First-principles data

| Formula | Symmetry | System | Functional | Result | experiment |
|---|---|---|---|---|---|
| Pd$_{2}$S$_{2}$SeTe | Pc | uniaxial strain ε = +3.6% along [001] | DFT-r2SCAN | calculated band gap 0.66 eV | - |
| LaCeCu$_{2}$Sn$_{2}$ | P-3m1, No. 164 | -1.5% biaxial strain in the (11-20) plane | MACE-MPA-0 (machine-learned potential) | E$_{strain}$ 3.992 meV/atom; mean biaxial stress (tension positive) -1.803 GPa | - |
| Li2TaSbO6 | R-3 | - | DFT-PBEsol | average electron effective mass 0.64 m_e | - |
| Au$_{7}$Zn | P2/m | uniaxial strain ε = -0.75% along [010] | DFT-PBEsol | unit-cell parameter a 4.943 angstrom; lattice constant b 2.898 angstrom; lattice constant c 9.470 angstrom; density 18.01 g/cc; mean NN distance 2.803 angstrom; min. Zn–1NN distance 2.742 angstrom | - |
| Cu4OCl2 | I4/mmm | at 3 GPa | PET-OMat-S (machine-learned potential) | volume per atom 14.4 Å³ per atom | - |
| CuCr2S2Te2 | Cm | - | MACE-MPA-0 (machine-learned potential) | arithmetic mean of the Voigt and Reuss shear moduli 26.17 GPa; Hill Young's modulus E$_{H}$ 69.13 GPa; ν (Hill average) 0.321; polycrystalline longitudinal sound velocity 4.240 km/s; shear sound speed (polycrystalline) 2.179 km/s; elastic Debye temperature θ$_{D}$ 263.5 K | - |
| Cd$_{2}$S$_{3}$TeZn$_{2}$ | Pmmm | - | DFT (LDA) | E$_{f}$ -0.43 eV/atom | - |
| CWZr | Pm | - | DFT (LDA) | density of states within about 0.4 eV of the Fermi energy 0.467 states/eV per atom | - |
| orthorhombic MgN$_{2}$Si | - | (001) biaxial strain, ε$_{∥}$ = +1.6%, ε$_{⊥}$ = 0 | PET-OMat-S (machine-learned potential) | E$_{strain}$ 7.269 meV/atom; mean biaxial stress (tension positive) 6.490 GPa | - |
| Co$_{5}$Pd$_{3}$ | Pm | +0.5% (100) biaxial strain | MEAM (force field) | volume per atom 12.7 Å³ per atom | - |
| BiO$_{2}$SbTe$_{2}$ | Cmmm | - | optB88-vdW | density of states within about 0.2 eV of the Fermi energy 0.380 states/eV per atom | - |
| GeSe | F$\bar{4}$3m | - | DFT-PBE | volume per atom 32.1 Å³ per atom | GeSe (Pnma): volume = 22.91 Å³/atom (diffraction) |